DFT-PBEsol run on LaHO2 (P21/m) (remark: without LO-TO splitting) finished: highest Γ-point phonon frequency = 3658 cm-1
DFT-r2SCAN run on RbSnAlF6 (P1) (remark: doubtful: this method may have relaxed the cell to another structure than the given one; without LO-TO splitting) finished: highest Γ-point phonon frequency = 644 cm-1
mBJ run on Ba2LaRuO6 (R-3) (remark: not the ground state) finished: largest atomic spin magnetic moment = 2.114 μB [experiment: Ba2LaRuO6 (P-1): ordered moment = 1.96 μB (powder, for Ru, neutron diffraction)]
r2SCAN+D3(BJ) run on ScVO4 (Cmcm) (remark: doubtful) finished: directional harmonic mean hole mass ⟨1/mh*⟩⁻¹ = 1.991 m_0
MACE-MPA-0 (machine-learned potential) run on MgCu2GeTe4 (I-42m), +4.5% biaxial strain in the (001) plane finished: E_strained − E_unstrained = 17.26 meV per atom, direction-averaged in-plane stress σip (positive for tension) = 2.023 GPa
HISS run on Sr2Au (Pnnm) (remark: without LO-TO splitting) finished: highest Γ-point phonon frequency = 127 cm-1
DFT-r2SCAN run on Si (C2/m), +2% uniaxial strain along [100] finished: unit-cell parameter a = 14.11 Å, cell parameter along the b axis = 3.836 Å, cell parameter along the c axis = 6.301 Å, density ρ = 2.205 g/cm^3, mean nearest-neighbour (NN) spacing = 2.341 Å, shortest Si–neighbor distance in the first coordination shell = 2.312 Å [experiment: unstrained Si (Fd-3m): density = 2.33 g/cm³ (bulk)]
DFT (LDA) run on Hf3S3Se2Te (P3m1), +2.25% biaxial strain in the (0001) plane finished: average volume per atom = 23.4 Å³/atom
RS-DDH run on K2Na2MgZn3P4 (Fmm2) finished: calculated energy band gap = 1.72 eV
DFT-HSE06 run on InAl3BiAs3 (Pm) (remark: without LO-TO splitting) finished: highest Γ-point phonon frequency = 358 cm-1
MS-B86bl run on B20 RhSn (remark: doubtful: it includes the strain energy of another functional's geometry) finished: formation energy = -0.52 eV per atom
LAK run on Zr3MoRu2 (P4/mmm) (remark: doubtful: it includes the strain energy of another functional's geometry) finished: formation energy = -0.45 eV per atom
TM run on Hf4N (Pm-3m) finished: formation energy = -0.76 eV per atom
DFT-PBEsol run on BeCdZn2Te4 (R3m) finished: average volume per atom = 27.9 Å³/atom
r2SCAN+D3(BJ) run on Sn3S2Se4 (P3m1), +1% uniaxial strain along [0001], other dimensions held finished: lowest optical phonon frequency at Γ (imaginary shown as negative) = 18.32 cm-1
PBEsol+DMFT run on NiCuAg3 (Cm) finished: max. long-lived d moment (PM state) = 0.348 μB, max. instantaneous d moment = 0.984 μB, quasiparticle mass renormalisation = 1.864